First-principles data

crystal; space group; case; measured; method; remark; result
KMgSb; P4/nmm; -; a = 4.812, c = 8.202 Å; LDA; -; "lattice constant a 4.720 Å; lattice constant c 8.055 Å; density 3.426 g/cm³; mean distance to the nearest neighbour 3.102 Å; shortest distance from K to its first shell of neighbours 3.540 Å; longest distance from K to its first shell of neighbours 3.689 Å"
GeSe; -; isolated sheet; -; PBEsol; -; "lattice constant a 3.939 Å; lattice constant b 4.057 Å; mean distance to the nearest neighbour 2.508 Å; height between the outermost atoms 2.650 Å; shortest distance from Se to its first shell of neighbours 2.508 Å; longest distance from Se to its first shell of neighbours 2.667 Å"
rhombohedral RbAsF6; R-3, no. 148; -; a = 7.497 Å (single crystal, single-crystal X-ray diffraction); r2SCAN; doubtful: two programs disagree under PBEsol; lattice constant a 7.462 Å
TmCr6Sb6; Cmcm; -; -; PBE; -; "lattice constant a 8.805 Å; lattice constant b 19.48 Å; lattice constant c 5.617 Å"
monoclinic SbNb2AsO10; Pm, no. 6; biaxially strained by +1.2% in the (001) plane; -; r2SCAN; -; "lattice constant a 3.899 Å; lattice constant b 3.773 Å; lattice constant c 12.57 Å; density 4.872 g/cm³; mean distance to the nearest neighbour 1.869 Å; shortest distance from As to its first shell of neighbours 1.714 Å"
monoclinic MgZnO2; Pm, no. 6; -; -; PBE; -; "lattice constant a 5.567 Å; lattice constant b 3.298 Å; lattice constant c 11.18 Å; density 3.939 g/cm³; mean distance to the nearest neighbour 1.970 Å; β of the conventional cell 90.02 °"
orthorhombic Ni2Ge; -; -; -; PBE; -; "lattice constant a 5.158 Å; lattice constant b 3.839 Å; lattice constant c 7.274 Å; density 8.762 g/cm³; mean distance to the nearest neighbour 2.393 Å; shortest distance from Ni to its first shell of neighbours 2.375 Å"
HgSiN2; P3m1; -1.2% biaxial strain in the (11-20) plane; -; PBE; -; "lattice constant a 3.115 Å; lattice constant c 5.887 Å; density 8.515 g/cm³; mean distance to the nearest neighbour 1.850 Å; shortest distance from Si to its first shell of neighbours 1.633 Å; longest distance from Si to its first shell of neighbours 1.633 Å"